First-principles data

According to r²SCAN+rVV10, Rb3Au3Sb2 (R-3m) has an E_f of -0.5 eV atom⁻¹.

In the lab, SrSnO3 (Pnma) shows a volume of 13.13 Å³/atom (diffraction). According to r²SCAN+rVV10, orthorhombic SrSnO3 (Pnma) has a V/N of 13 Å3/atom.

According to the study of doping limits (r²SCAN, against HSE06's band edges), NaErP2S6 (P-1) has an n-type dopability limit below the conduction-band minimum (CBM) of 1.46 eV and a Fermi-level limit for hole doping, measured upward from the top of the valence band of 0.48 eV.

According to r2SCAN, Ni2ZnB (C2/m) has an E_f of -0.3 eV atom⁻¹.

At the HSEsol level, Hf3 O32 Re1 Sr24 (Pm3̄m) (remark: the magnetic order is undecided) shows a net spin moment of 0.1 μB/atom.

At the r²SCAN+rVV10 level, Bi1 Hg8 (C2/m) shows an E_f of 0.0 eV atom⁻¹.

According to r2SCAN, the (012) surface of TiCu3 (Pmmn) has a work function Φ of 4.7 eV.

At the r2SCAN level, As1 Hf1 Ti1(001) surface (I4/mmm) (slab: large) shows a fluorine adsorption energy calculated with the r²SCAN functional of -2.697 eV.

At the HSE06 level, Ba1 Pt5 (P6/mmm) shows a net spin moment of 0.0 μB/atom.

According to r2SCAN, Mo1 Si1 (P2₁3) has a shear modulus G of 126 GPa and a modulus of elasticity of 319 GPa.

At the PBEsol level, Ga1 Li2 Rh1 (F4̄3m) shows an E_f of -0.5 eV atom⁻¹.

At the r²SCAN+rVV10 level, Rb1 S4 Se1 (P1̄) shows a density of 2.90 g cm⁻³, a decomposition energy (negative if stable) of 53 meV/atom and an energy of cohesion of 3.00 eV atom⁻¹.